titanium molybdenum antimonide (Ti$_2$MoSb) (No. 123) was studied in MACE-MPA-0 (machine-learned potential), where its lowest optical phonon at the zone centre (negative if imaginary) equals 97.68 cm⁻¹.

manganese monogermanide (No. 191) was studied in r²SCAN, where its magnetic moment equals 1.1 μB/atom. In the lab, MnGe (cubic B20 (FeSi type), P213) shows a saturation moment per atom of 1 μB (ceramic, high-field magnetisation).

tin carbide (No. 136) was studied in r²SCAN, where its volume equals 17 Å³/atom.

Within r²SCAN, B$_4$PAsSb$_2$ (No. 38) (remark: without LO-TO splitting) is found to have a highest zone-center phonon of 700 cm-1.

Zn$_3$HgSeTe$_3$ (No. 38) was studied in MACE-MPA-0 (machine-learned potential), where its shear modulus (Hill average) equals 18.18 GPa, its Young's modulus (Hill average) equals 47.84 GPa, its Poisson's ratio (Hill average) equals 0.315, its longitudinal speed of sound in a polycrystal equals 3.368 km/s, its transverse speed of sound in a polycrystal equals 1.749 km/s and its elastic Debye temperature equals 187.6 K.

Mg$_2$PAt (No. 122) was studied in PBEsol, where its hole mass (harmonic mean over directions) equals 1.021 m_e, its shear modulus (Hill average) equals 10.00 GPa, its Young's modulus (Hill average) equals 27.20 GPa, its elastic constant C11 equals 38.88 GPa and its elastic constant C12 equals 27.17 GPa.

Te$_4$As$_3$PI$_4$ (No. 156) (uniaxial strain ε = +1.6% along [1$\bar{1}$00]) was studied in rVV10, where its lowest optical phonon at the zone centre (negative if imaginary) equals 57.93 cm⁻¹.

Within LAK, CaCuAl$_6$ intermetallic (No. 123) is found to have a density of states within about 0.2 eV of the Fermi level of 0.195 states/eV per atom.

AgCu$_3$ intermetallic (No. 65) was studied in rSCAN, where its formation energy equals 0.1 eV/atom.

TiCoAgCu intermetallic (No. 99) was studied in PET-OMat-S (machine-learned potential) (remark: without LO-TO splitting), where its highest zone-center phonon equals 249 cm-1.

Within PET-OMAD-S (machine-learned potential), Mg$_3$SSe$_2$ (No. 71) is found to have a volume of 19 Å³/atom.

germanium disulfide (No. 152) was studied in PET-MAD-S 1.6 (machine-learned potential), where its lowest optical phonon at the zone centre (negative if imaginary) equals 47.47 cm⁻¹.

Ga$_3$InPAs$_3$ (No. 156) was studied in HSE06, where its theoretical band gap equals 0.8 eV.

Within SOGGA, Pt3Cu (P63/mmc) is found to have a volume of 14 Å³/atom.

Pb₃Zn₂SeSTe₃ (Cm, No. 8) was studied in r²SCAN, where its electron effective mass equals 0.24 m_e.

Within r²SCAN, TaYN$_2$O (No. 26) is found to have a hole mass (harmonic mean over directions) of 0.717 m_e.